PET-MAD-S 1.6 (machine-learned potential) predicts that AuCuIn (space group Cmcm, #63) (biaxial ε∥ = -2%, (001) plane) has a strain-induced change in total energy of 5.072 meV per atom and a mean biaxial stress (tension positive) of -2.477 GPa.

HSE06@PBE gives SnSi7 (space group P-4m2) a calculated smallest direct gap of 0.869 eV.

HSE06@PBE gives Li2TaPO6 (space group P4/m, #83) (at 2 GPa) a calculated energy gap of 3.71 eV.

BLYP predicts that wurtzite Si0.5Ge0.5 (space group P6_3mc, #186) ([11-20] axis strained uniaxially by +2.4%) (remark: without LO-TO splitting) has a highest optical phonon frequency at Γ of 378 cm-1. In the lab, Si0.5Ge0.5 (diamond-type random alloy, Fd-3m) shows a highest zone-centre phonon of 490 cm⁻¹ (film, 300 K, Raman scattering).

rSCAN gives Ta4Nb2N3 (space group Cm, #8) (remark: doubtful: it includes the strain energy of another functional's geometry) a formation energy of -1.08 eV per atom.

PBEsol gives ordered Sc0.5Al0.5N (space group P4/mmm, #123) a formation energy of -1.57 eV per atom.

r2SCAN gives CaMg2Bi2 (space group P-3m1, #164) ([1-100] axis strained uniaxially by +1%) a strain-induced change in total energy of 0.597 meV per atom and an applied uniaxial stress (σ > 0 for tension) of 0.648 GPa.

PBE+D3(BJ) gives WMoSe3Te (space group P3m1) (-2.25% uniaxial strain along [1-100], other dimensions held) a strain-induced change in total energy of 6.401 meV per atom and an applied uniaxial stress (σ > 0 for tension) of -4.382 GPa.

HSE06 gives LaTi2BiO6 (space group Cm, #8) a calculated energy gap of 0.00 eV.

PW91 gives ordered Ta0.5Nb0.5N (space group Pmm2, #25) a density of electronic states g(E) within roughly 0.2 eV on either side of the Fermi level of 0.061 states/eV per atom.

PBEsol gives ordered NaTa0.5Nb0.5O3 (space group R3, #146) an average volume per atom of 11.9 Å³/atom.

LDA predicts that MoCu5 (space group Cm) has an average distance from the Cu site to its 12 nearest neighbors of 2.545 Å.

PET-MAD-S 1.6 (machine-learned potential) gives Al2Te3 (space group Cc, #9) an average volume per atom of 32.5 Å³/atom.

PBE gives ordered Sn0.3Ge0.3Si0.4 (space group Imm2, #44) (biaxial ε∥ = +2.4%, (100) plane) an average volume per atom of 26.6 Å³/atom.

r2SCAN gives rhombohedral B13C2 (at 8 GPa) an a-axis lattice constant of 5.592 Å, a c lattice constant of 11.94 Å, a ρ_calc of 2.536 g/cc, an average nearest-neighbor distance ⟨dNN⟩ of 1.614 Å and an average distance from the C site to its 4 nearest neighbors of 1.548 Å. Experiment gives B13C2 (R-3m) at ambient pressure a = 5.67, c = 12.19 Å. Experiment gives B6.5C (alloy, R-3m) at ambient pressure a density of 2.44 g/cm³ (X-ray).

LDA predicts that ScNi3 (space group Pm-3m, #221) has an average volume per atom of 11.7 Å³/atom.

rev-vdW-DF2 gives PbHgSeTe (space group R3m, #160) (remark: doubtful: it includes the strain energy of another functional's geometry) a formation energy of -0.09 eV per atom.

PBEsol gives hexagonal close-packed Ni ([1-100] axis strained uniaxially by +0.8%) an average transverse strain of -0.232 %.

PET-OMat-S (machine-learned potential) gives ordered AlSb0.25As0.75 (space group P3m1, #156) a K0 of 60 GPa.

PBE predicts that CuZr (space group Cm, #8) (biaxial ε∥ = -3%, (010) plane) has a longest Cu–neighbour distance in the first coordination sphere of 3.172 Å and a relative change in the (010) interplanar spacing of 3.070 %.

PET-MAD-S 1.6 (machine-learned potential) gives rock-salt ScN (space group Fm-3m, #225) ([001] axis strained uniaxially by +1.5%) a strain-induced change in total energy of 2.721 meV per atom and an applied uniaxial stress (σ > 0 for tension) of 5.188 GPa.

PBE+U predicts that Ag2V9O19 (space group C2/m, #12) has an average volume per atom of 12.0 Å³/atom.

PET-OMat-S (machine-learned potential) gives SnCdZn2O4 (space group P3m1, #156) (remark: without LO-TO splitting) a highest optical phonon frequency at Γ of 498 cm-1.

PBEsol gives ZrTaF6 (space group I4/mmm) a ρ_calc of 4.548 g/cc, an average nearest-neighbor distance ⟨dNN⟩ of 2.043 Å, an a-axis lattice constant of 5.842 Å, a c lattice constant of 8.264 Å and an average distance from the Ta site to its 6 nearest neighbors of 2.036 Å.

PBEsol predicts that Y2MnCoO6 (space group P-6m2) (+2% biaxial strain in the (11-20) plane) (remark: not the ground state) has a net magnetization of 0.56 Bohr magnetons per atom.

PBEsol gives a sheet of In3GaSe3S (+0.75% biaxial strain in its plane) an effective mass of electrons of 0.20 m_e.

PBE+D3 predicts that In3GaAl3P7 (space group R3m, #160) has an effective mass of electrons of 0.15 m_e.

PET-OMat-S (machine-learned potential) gives Ti3TaNb4Ru8 (space group P4mm) (-0.5% biaxial strain in the (100) plane) a strain-induced change in total energy of 0.871 meV per atom and a mean biaxial stress (tension positive) of -1.750 GPa.

LDA gives ScRuP (space group P-62m, #189) a density of electronic states g(E) within roughly 0.2 eV on either side of the Fermi level of 0.334 states/eV per atom.

PBEsol predicts that HfAlN (space group Pmn21) has a formation energy of -0.85 eV per atom.

MACE-MPA-0 (machine-learned potential) predicts that Ba2PbSnO6 (space group C2/m, #12) (remark: without LO-TO splitting) has a highest optical phonon frequency at Γ of 638 cm-1.

PBEsol predicts that YLuSi2O7 (space group C2, #5) has a θD from elastic constants of 498.1 K.